Simulation summary

Formula; Space group; Case; measured; Functional; Shear modulus [GPa]; Young's modulus [GPa]
Pd5Pb; P-3m1; -; -; r²SCAN; 34; 96
cotunnite-type CaF₂; -; -; "CaF2 (Fm-3m): Young's modulus 110 GPa; CaF2 (fluorite, Fm-3m): shear modulus 44.4 GPa"; r²SCAN+rVV10; 39; 103
HfTi4N5; C2/m; -; Ti0.8Hf0.2N (alloy, Fm-3m): Young's modulus 447 GPa (film, Berkovich nanoindentation); r²SCAN; 184; 452
Zr₁₁Ge₅O₃₂; #81; -; -; r²SCAN; 70; 189
Y₄Se₅; #87; -; -; r²SCAN; 40; 100
K₂Na₄(O₂)₃; #61; -; -; r²SCAN+rVV10; 25; 64
spinel MgRh2O4; Fd-3m; no spin; -; r²SCAN; 57.6; 157
NaNiVO₄; #74; -; -; r²SCAN; 68; 176
Na₂LiPd₂; #139; -; -; r²SCAN; 11; 28
Ir₆BeZnGa₄; #99; -; -; r²SCAN; 106; 278
NaTeO3; P21/c; -; -; r²SCAN+rVV10; 75; 187
CsLu₃Zr₂N₆; #164; -; -; r²SCAN; 93; 231
CaCo2Si2; Pnma; -; -; r²SCAN; 26; 72
RbTi₂(PO₄)₃; #198; -; -; r²SCAN; 64; 160
NaScS₂; #166; -; -; r²SCAN+rVV10; 41; 99
Lu₂Sc₄WN₈; #115; -; -; r²SCAN; 87; 222